Computed values

Ag3P11 (space group Cm); r2SCAN+rVV10; volume 20 Å³/atom [lab value: volume 20.31 Å³/atom (diffraction)]
rhombohedral Al₄ZnAs₄Se (space group R3m); r2SCAN; volume 23 Å³/atom
tetragonal InSc₂La (space group P4/mmm); MACE-MPA-0 (machine-learned potential); volume 27 Å³/atom
tetragonal ZnLiPSe₄ (space group I4̄); rSCAN; volume 25 Å³/atom